compound, space group, system, theory, remark, result, lab value
Nb5Te4, No. 87, -, DFT-r2SCAN, -, electronic density of states near the Fermi level (within about 0.2 eV) 0.578 states/eV per atom, -
ReMoTe4, No. 187, -, DFT-PBE, -, electronic density of states near the Fermi level (within about 0.2 eV) 0.646 states/eV per atom, -
α-MnTe, P63/mmc, on the lattice of CrTe, DFT-PBE, -, electronic density of states near the Fermi level (within about 0.2 eV) 0.684 states/eV per atom; mean magnitude of the group velocity on the Fermi surface 3.755 10⁵ m/s; spin polarisation of the electronic states near the Fermi level -0.07 %; maximum spin magnetic moment on a single atom 3.897 μB, "unstrained MnTe (P63/mmc): ordered moment = 4.62 μB (single crystal, for Mn, 2 K, single-crystal neutron diffraction)"
VSnS2Se2, -, 2D form, DFT-r2SCAN, -, electronic density of states near the Fermi level (within about 0.2 eV) 0.345 states/eV per atom; spin polarisation of the electronic states near the Fermi level 65.55 %; maximum spin magnetic moment on a single atom 1.249 μB, -
AlFeY2O6, No. 225, -, DFT-PBEsol, -, electronic density of states near the Fermi level (within about 0.2 eV) 0.386 states/eV per atom; spin polarisation of the electronic states near the Fermi level -99.99 %; maximum spin magnetic moment on a single atom 0.877 μB, -
CoPt3AgCd3, P4mm, on the lattice of CoAu3AgCd3, DFT-PBE, -, electronic density of states near the Fermi level (within about 0.2 eV) 0.704 states/eV per atom; spin polarisation of the electronic states near the Fermi level -54.22 %; maximum spin magnetic moment on a single atom 1.786 μB, -
Al6NbV, No. 12, under an applied pressure of 8 GPa, LAK, doubtful, electronic density of states near the Fermi level (within about 0.2 eV) 0.117 states/eV per atom, -
AuAlH4, Cmmm, -, DFT-r2SCAN, -, electronic density of states near the Fermi level (within about 0.2 eV) 0.010 states/eV per atom, -
A15 Ta3Ge, -, -, DFT-PBE, -, electronic density of states near the Fermi level (within about 0.2 eV) 1.086 states/eV per atom, -
Sn3Ge2Si, Cm, -, DFT-PBEsol, -, electronic density of states near the Fermi level (within about 0.2 eV) 0.064 states/eV per atom, -
AlCuAg, No. 156, under an applied pressure of 9 GPa, LAK, -, electronic density of states near the Fermi level (within about 0.2 eV) 0.283 states/eV per atom; mean magnitude of the group velocity on the Fermi surface 9.651 10⁵ m/s, -
NiCoRuSi6, No. 156, -, PW91, -, electronic density of states near the Fermi level (within about 0.2 eV) 0.374 states/eV per atom, -
ordered Mg0.25Cd0.25Zn0.5O, No. 99, -, r²SCAN+rVV10, -, electronic density of states near the Fermi level (within about 0.2 eV) 0.055 states/eV per atom, -
Cu3Au-type Rh3Hf, -, under an applied pressure of 12 GPa, DFT (LDA), -, electronic density of states near the Fermi level (within about 0.2 eV) 0.826 states/eV per atom; mean magnitude of the group velocity on the Fermi surface 4.554 10⁵ m/s, -
Co2NiSi3, No. 123, at the lattice parameters of RuCo2Si3, DFT-PBEsol, -, "electronic density of states near the Fermi level (within about 0.2 eV) 0.664 states/eV per atom; intraband plasma frequency ω_p (isotropic average) 4.796 eV; basal-plane Drude plasma energy ħω_p 5.331 eV; ħω_p,c 3.489 eV; orientation-averaged ρλ product 9.203 10⁻¹⁶ Ω m²; ρ_0λ within the basal plane 7.332 10⁻¹⁶ Ω m²", -
BaHfZn2, P4/mmm, "+2% uniaxial strain along [110], other dimensions held", DFT-PBE, -, electronic density of states near the Fermi level (within about 0.2 eV) 0.644 states/eV per atom; mean magnitude of the group velocity on the Fermi surface 4.041 10⁵ m/s; energy relative to the unstrained structure 3.473 meV/atom; axial stress under uniaxial loading (tensile positive) 2.135 GPa, -
MnNbAs2, P-3m1, "+2% biaxial strain in the (0001) plane, other dimensions held", DFT-r2SCAN, -, electronic density of states near the Fermi level (within about 0.2 eV) 0.652 states/eV per atom; mean magnitude of the group velocity on the Fermi surface 3.368 10⁵ m/s; spin polarisation of the electronic states near the Fermi level -39.05 %; maximum spin magnetic moment on a single atom 3.370 μB, -
OsTl2Br6, No. 225, -, DFT-PBEsol, -, electronic density of states near the Fermi level (within about 0.2 eV) 0.495 states/eV per atom; spin polarisation of the electronic states near the Fermi level -90.88 %; maximum spin magnetic moment on a single atom 1.107 μB, -
CoRhCuTa, No. 47, under an applied pressure of 7.5 GPa, DFT-PBE, -, electronic density of states near the Fermi level (within about 0.2 eV) 0.184 states/eV per atom; mean magnitude of the group velocity on the Fermi surface 4.547 10⁵ m/s, -
C15 W2Hf, -, -, DFT-PBEsol, -, electronic density of states near the Fermi level (within about 0.2 eV) 0.415 states/eV per atom, -
Re3N, P-6m2, -, DFT-PBEsol, "doubtful: the k-mesh, or the interpolation on it, may be too coarse", electronic density of states near the Fermi level (within about 0.2 eV) 0.437 states/eV per atom; mean magnitude of the group velocity on the Fermi surface 6.082 10⁵ m/s, -
MoReNa2O6, No. 148, shear strain of +3.6% between the [1-100] and [0001] directions, vdW-DF-cx, -, electronic density of states near the Fermi level (within about 0.2 eV) 0.274 states/eV per atom; energy relative to the unstrained structure 4.292 meV/atom; shearing stress (τ) 3.703 GPa, -
Si4CGe3, No. 38, "under uniaxial strain of +3% in the [100] direction, other dimensions fixed", vdW-DF-cx, -, electronic density of states near the Fermi level (within about 0.2 eV) 0.133 states/eV per atom, -
Bi2Sn6AuAg, No. 3, -, DFT-PBEsol, -, electronic density of states near the Fermi level (within about 0.2 eV) 0.406 states/eV per atom, -
Bi2Te3-type indium(III) telluride, -, "biaxial ε_∥ = +2.4%, (0001) plane", PBE+D3(BJ), -, electronic density of states near the Fermi level (within about 0.2 eV) 0.290 states/eV per atom; energy relative to the unstrained structure 7.742 meV/atom; average in-plane stress (tensile positive) 1.642 GPa, -
AuPt, No. 187, -, DFT-r2SCAN, -, electronic density of states near the Fermi level (within about 0.2 eV) 0.467 states/eV per atom; mean magnitude of the group velocity on the Fermi surface 7.930 10⁵ m/s, -
NbTaMoC3, No. 156, -, DFT-r2SCAN, -, electronic density of states near the Fermi level (within about 0.2 eV) 0.458 states/eV per atom, -
titanium arsenide (TiAs), No. 194, shear strain of +4.5% between the [1-100] and [11-20] directions, DFT-PBE, -, electronic density of states near the Fermi level (within about 0.2 eV) 0.431 states/eV per atom, -
Rb2TeBrF6, No. 225, at the lattice parameters of Cs2TeBrF6, MS2, -, electronic density of states near the Fermi level (within about 0.2 eV) 0.403 states/eV per atom, -
Co3Ru3MoW, No. 6, -, DFT-PBE, -, electronic density of states near the Fermi level (within about 0.2 eV) 0.740 states/eV per atom, -
Ti2NbN3, P-3m1, +1.2% biaxial strain in the (0001) plane, rSCAN, -, electronic density of states near the Fermi level (within about 0.2 eV) 0.474 states/eV per atom, -
Nb2PbSrO6, No. 123, -1% uniaxial deformation along [001], DFT-PBE, -, electronic density of states near the Fermi level (within about 0.2 eV) 0.322 states/eV per atom; energy relative to the unstrained structure 1.272 meV/atom; axial stress under uniaxial loading (tensile positive) -2.643 GPa, -